With GFN1-xTB (tight binding), we obtain for orthorhombic In₃P₂As (space group Imm2, No. 44) a θD^el of 231.5 K.
With DFT-PBE, we obtain for orthorhombic W₂MoO₉ (space group Cmmm, No. 65) a θD^el of 594.1 K.
With PET-OMAD-S (machine-learned potential), we obtain for InGa3Al3N7 (space group Cm) a θD^el of 622.0 K.
With DFT-r2SCAN, we obtain for hexagonal BaAlGa (space group P-6m2, No. 187) a θD^el of 271.8 K.
Calculations on rhombohedral SnCdF₄ (space group R-3m, No. 166) with DFT-PBE yield a θD^el of 259.6 K.
With DFT-PBEsol, we obtain for trigonal GaB₂N₂P (space group P3m1, No. 156) (fixed AlB₂N₂P cell) a θD^el of 867.2 K.
In the lab, GaAs (zincblende, F-43m) shows a Debye temperature of 344 K (300 K). Calculations on GaAs (space group P63/mmc) with PET-MAD-S 1.6 (machine-learned potential) yield a θD^el of 189.3 K.
Calculations on rhombohedral LiAsO₂ (space group R-3m, No. 166) with DFT-PBE yield a θD^el of 483.4 K.
With PET-MAD-S 1.6 (machine-learned potential), we obtain for monoclinic InAl₂AsP₂ (space group Cm, No. 8) a θD^el of 375.8 K.
Calculations on monoclinic Cs₂Sn₄Cl₅Br₅ (space group Cm, No. 8) with DFT-PBE yield a θD^el of 114.2 K.
With MACE-MPA-0 (machine-learned potential), we obtain for inverse spinel Cd₂SnO₄ (space group Imma, No. 74) a θD^el of 333.9 K.
Calculations on orthorhombic ordered Sn₂.₅Ge₀.₅C₂ (space group Imm2, No. 44) with PET-MAD-S 1.6 (machine-learned potential) yield a θD^el of 392.0 K.
With PET-MAD-S 1.6 (machine-learned potential), we obtain for monoclinic ordered InP₀.₅As₀.₅ (space group C2, No. 5) a θD^el of 252.8 K.
With DFT-r2SCAN, we obtain for orthorhombic BaSnZr₂O₆ (space group Pmm2, No. 25) a θD^el of 442.3 K.
Measurements on C (diamond, Fd-3m) find a Debye temperature of 2230 K (low-temperature value). Calculations on rhombohedral C (space group R-3, No. 148) with DFT-PBEsol yield a θD^el of 2157 K.
Calculations on In2Ga2NAs3 (space group Pm) with PET-OMat-S (machine-learned potential) yield a θD^el of 279.1 K.
Measurements on InN (P63mc) find a Debye temperature of 660 K (calorimetric, fit over narrow temperature range, heat capacity Debye fit). With PET-MAD-S 1.6 (machine-learned potential), we obtain for rock-salt InN (space group Fm-3m, No. 225) a θD^el of 502.4 K.
Calculations on monoclinic ordered InP₀.₈₇₅As₀.₁₂₅ (space group Cm, No. 8) with PET-OMAD-S (machine-learned potential) yield a θD^el of 259.3 K.
With DFT (LDA), we obtain for rhombohedral AlBP₂ (space group R3m, No. 160) a θD^el of 696.1 K.
With DFT-PBE, we obtain for monoclinic NiP₂ (space group C2/c, No. 15) a θD^el of 523.8 K.
Calculations on monoclinic Mg₂TiSiO₆ (space group Cm, No. 8) with DFT-PBEsol yield a θD^el of 642.5 K.
With PET-OMat-S (machine-learned potential), we obtain for rhombohedral FePd (space group R-3m, No. 166) a θD^el of 351.1 K.
Calculations on tetragonal Li₂MgSb (space group P4/mmm, No. 123) (fixed Li₂MgBi cell) with DFT-PBE yield a θD^el of 329.3 K.
With DFT-PBE, we obtain for Pb2HfTiO6 (space group P4mm) a θD^el of 297.5 K.
With DFT-PBE, we obtain for rhombohedral MgAl (space group R-3m, No. 166) a θD^el of 438.1 K.
With DFT (LDA), we obtain for orthorhombic InGaAsSb (space group Pmm2, No. 25) a θD^el of 249.9 K.
In the lab, WC (P-6m2) shows a Debye temperature of 617 K (from elastic constants, per gram-atom basis, average or preferred value). With DFT-PBE, we obtain for hexagonal WC (space group P6₃mc, No. 186) a θD^el of 323.5 K.
With DFT-PBE, we obtain for trigonal PtZnGe₂ (space group P-3m1, No. 164) a θD^el of 214.6 K.
Calculations on trigonal MgCd₄ZnS₆ (space group P3m1, No. 156) with DFT-PBEsol yield a θD^el of 243.1 K.
With DFT-PBEsol, we obtain for tetragonal ordered Ge₂.₅Sn₀.₅N₄ (space group I-4, No. 82) a θD^el of 547.9 K.
In the lab, unstrained Co2MnSi (Fm-3m) shows a Debye temperature of 520 K (calorimetric, low-temperature specific heat). With DFT-r2SCAN, we obtain for Heusler Co₂MnSi (fixed Co₂MnGa cell) a θD^el of 571.2 K.
Calculations on orthorhombic In₂GaSb₃ (space group Imm2, No. 44) with PET-OMAD-S+D3(BJ) (machine-learned potential) yield a θD^el of 201.9 K.